crystal, symmetry, system, method, remark, result, expt.
GeSb2Se4, R3m, -, DFT (LDA), -, volume 24 Å³/atom, -
BaSeO3 (barium selenite), P2_1/m, -, DFT-PBEsol, -, density 5.155 g/cm³; mean distance to the nearest neighbour 1.924 Å; lattice constant a 4.645 Å; lattice constant b 5.642 Å; lattice constant c 6.793 Å; β of the conventional cell 107.0 °, "a = 4.677, b = 5.645, c = 6.851 Å (single crystal, single-crystal X-ray diffraction, on the paper's own axes)"
BN, Fmm2, "sheet, 3 layers", non-SCC DFTB+LJ (tight binding), -, calculated band gap 3.8 eV, "BN (hexagonal, trilayer, P63/mmc): band gap = 6.2 eV (few layers, doped, 3 layers, 4.7 K, scanning tunnelling spectroscopy)"
BiSbSTe2, C2/m, -, PET-OMat-S+D3(BJ) (machine-learned potential), -, lowest optical phonon at the zone centre (negative if imaginary) 40.75 cm⁻¹, -
Heusler VMn2Al, Fm-3m, "(110) surface, 4.1 Å film", DFT-PBE, doubtful, work function 4.5 eV, -
Ga2AsSb, R3m, "Te atom occupying a Sb lattice site (Te_{Sb}) (site 2 of 2), site fraction 1/8", DFT-PBEsol, doubtful, density of states within about 0.4 eV of the Fermi level 0.108 states/eV per atom, -
perovskite potassium trifluorozincate, -, "neutral native F interstitial (F_{i}), 35 atoms per supercell", DFT-PBE, -, calculated widest gap near the Fermi level 3.969 eV; calculated gap between filled and empty levels 0.000 eV, -
CoNiCu, C2/m, "(100) surface, 18.3 Å film", DFT-PBEsol, -, density of states within about 0.2 eV of the Fermi level 1.035 states/eV per atom; spin polarisation near the Fermi level -68.38 %; largest spin moment on one atom 1.814 μB, -
SiSe2 (silicon diselenide), Fdd2, -, DFT-PBE, -, volume 28 Å³/atom, SiSe2 (Ibam): volume = 28.28 Å³/atom (diffraction)
Au3Ag3Sn2, Amm2, "neutral missing Au atom (v_{Au}) (site 1 of 2), vs. pure elements, 32 atoms/cell", PBE+D3, doubtful: it includes the strain energy of another functional's geometry, defect formation energy 0.6 eV, -
α-GeSe, Pnma, "sheet, 3 layers", DFT (LDA), -, electron affinity 3.9 eV, GeSe (Pnma): electron affinity = 4.27 eV (ionisation energy less the band gap)
MgCdZn2O4, Amm2, -, HSE06@PBE, -, calculated smallest direct gap 2.294 eV, -
2H-cadmium(II) iodide, -, "2D form, 4-layer stack", LAK, -, calculated band gap 2.9 eV, "CdI2 (P-3m1): band gap = 3.48 eV (an indirect gap, at 77 K, by optical absorption, on a single crystal)"
ScB2N3, C2/m, -, PET-OMAD-S (machine-learned potential), -, energy of formation -1.2 eV/atom, -
(11-20)-oriented trigonal barium disilicide surface, -, 4.0 Å thin film, DFT-PBEsol, -, density of states within about 0.2 eV of the Fermi level 0.469 states/eV per atom, -
Ag5Pb2O6, P-31m, "neutral antisite Ag on the Pb sublattice (Ag_{Pb}), vs. pure elements, 26 atoms/cell", PET-OMat-S (machine-learned potential), -, defect formation energy 2.8 eV, -